Calculated properties

Cu2TlTe2 (P-3m1) | r²SCAN | calculated band gap 0.00 eV
Nb2Si (Fddd) | r²SCAN | magnetic moment per atom 0.00 μB per atom
In7TlP8S32 (I-4) | HSE06+D3 | magnetic moment per atom 0.00 μB per atom
VScO3 (R-3) | HSE06 (remark: the magnetic order is undecided) | magnetic moment per atom 0.00 μB per atom
PtFe2 (Cmmm), H(i) | r²SCAN | E_bind (single H interstitial) -0.14 eV | partial atomic volume of a single added H atom 1.1 Å3 | Δμ_tot of the cell upon incorporation of a single H atom -0.10 μB | net magnetic moment reduction caused by one added H atom 0.10 μB
Li2SiSe2S (Cmc21) | r²SCAN, averaged at 300 K, over all directions | average hole effective mass 0.97 m_e
Pd5AlI2 (I4/mmm) | r²SCAN | mean atomic volume 21.2 Å³/atom [measured: volume = 20.07 Å³/atom (diffraction)]
Ta5C3N3 (C2/m), (13-3) surface plane | r²SCAN | surface energy 1.48 J m-2
Ca4Ba3H12BrCl (P-6) | r²SCAN | E_f -0.90 eV atom⁻¹
BiLa3O2 (I4/mmm) | r²SCAN | volumetric mass density 7.60 g/cm^3 | E_compound − E_competing phases 96 meV/atom | cohesive energy 5.71 eV atom⁻¹ | DOS(EF) 0.63 per eV per atom
Co3GdBaB3F (P4/nmm) | r²SCAN | mean atomic volume 13.6 Å³/atom
scheelite-type LuPO4 | HSE06 | calculated band gap 7.86 eV [measured: LuPO4 (I41/amd): band gap = 8.27 eV (approximate)]